Calculated properties

Mn$_3$Ni$_5$ (I4/mmm) was studied in PBEsol, where its lowest ω$_{opt}$(Γ) (< 0 if imaginary) equals 85.74 1/cm.

Within LDA, SnRhTiLi (F$\bar{4}$3m) (at the lattice parameters of LiZrRhSn) is found to have a Poisson's ratio from the Hill-averaged bulk and shear moduli of 0.283, an aggregate compressional wave velocity V$_P$ of 4.841 km/s, a shear sound speed (polycrystalline) of 2.662 km/s and a Debye temperature Θ$_D$ from the average sound velocity of 350.9 K.

CuNi$_9$Fe$_2$ (P4/mmm) was studied in PET-OMat-S (machine-learned potential), where its bulk modulus K equals 180 GPa.

anti-CdI2-type dititanium monoxide (under uniaxial strain of -1% in the [1$\bar{1}$00] direction) was studied in CHGNet 0.3.0 (machine-learned potential), where its average volume per atom equals 12.5 Å³/atom.

NbAlPb$_2$O$_6$ (Fm$\bar{3}$m) was studied in LDA, where its ΔE$_f$ equals -2.49 eV/atom.

Within r²SCAN+rVV10, C$_6$H$_{18}$Cr$_2$N$_{12}$ (R$\bar{3}$) (P = 2 GPa) is found to have an effective mass of electrons of 3.04 m_0.

Zr4RuRh (P4/mmm) was studied in MS-B86bl, where its ΔE$_f$ equals -0.51 eV/atom.

Within LDA, Au$_7$Co (I4/mmm) (remark: not the ground state) is found to have a theoretical band gap of 0.00 eV.

Within r²SCAN+D3(BJ), C$_4$N$_5$S$_3$ (P$\bar{1}$) (P = 4 GPa) is found to have an average volume per atom of 11.7 Å³/atom. In the lab, C4N5S3 (P-1) at ambient pressure shows a volume of 13.91 Å³/atom (293 K, diffraction).

Within PBEsol+DMFT, cubic Laves phase Fe$_2$La is found to have a maximum dynamically screened moment of a d shell in the paramagnetic state of 1.809 μ_B, a maximum short-time (τ = 0) d-shell moment of 2.394 μ_B and a mass enhancement m*/m of 3.871.

Within BEEF-vdW, SnReMo$_2$S$_8$ (Pmm2) (Pmm2 chemical order, 57% hetero-pairs) is found to have an average DOS within approximately ±0.4 eV of the Fermi level of 0.363 states/eV per atom.

Within r2SCAN, InAlB2N4 (I-42m) is found to have an average volume per atom of 9.0 Å³/atom.

Within LDA+SOC, Ag$_2$Nb (Immm) is found to have an average DOS within approximately ±0.2 eV of the Fermi level of 0.604 states/eV per atom.

BiCa$_2$CsO$_5$ (Immm) was studied in HSE06+BSE, where its exciton binding energy (lowest direct state) equals 0.890 eV and its photon energy of the first optically allowed exciton resonance equals 2.564 eV.

Pb3SSe2 (P-3m1) (-0.75% biaxial strain in the (0001) plane) was studied in LDA, where its E(ε) − E(0) equals 0.815 meV atom⁻¹ and its avg. in-plane stress (+ = tension) equals -0.670 GPa.

Within r2SCAN, B$_8$P$_6$SbAs (Amm2) (under uniaxial strain of -3.6% in the [001] direction) is found to have an effective mass of electrons of 0.29 m_0.

Within SG4, Al$_3$Ga$_4$SbAs$_6$ (R3m) (sheared by +2.25% between the [11$\bar{2}$0] and [0001] axes) is found to have a theoretical band gap of 0.00 eV.

Within HSE06, AuSn$_3$Nb$_8$C$_4$ (Imm2) (P = 1.5 GPa) is found to have an average DOS within approximately ±0.4 eV of the Fermi level of 0.386 states/eV per atom.

Within GFN1-xTB (tight binding), SC16 gallium monoarsenide (Pa$\bar{3}$) (under uniaxial strain of -1.5% in the [111] direction) is found to have an average volume per atom of 21.9 Å³/atom. In the lab, unstrained GaAs (F-43m) shows a volume of 22.59 Å³/atom (diffraction).

trimagnesium dinitride (Mg$_3$N$_2$) (P$\bar{3}$m1) was studied in TM, where its effective mass of electrons equals 0.18 m_0.

Within r2SCAN, AlIr$_3$WMo$_2$Ge$_2$ (Pm) is found to have an average distance from the Ir site to the atoms in its nearest-neighbour shell of 2.720 angstrom.

Within HSE06, Li2CsAsI6 (R-3) (remark: doubtful) is found to have an effective mass of electrons of 1.34 m_0.

Within r2SCAN, Mo4CoNi3Si4 (Pm) is found to have a ΔE$_f$ of -0.46 eV/atom.

Within LDA, ZnTe (F-43m) (+3.6% shear strain between [110] and [001]) is found to have a theoretical band gap of 0.95 eV. In experiments on unstrained ZnTe (F-43m), the band gap is 2.2 eV (approximate).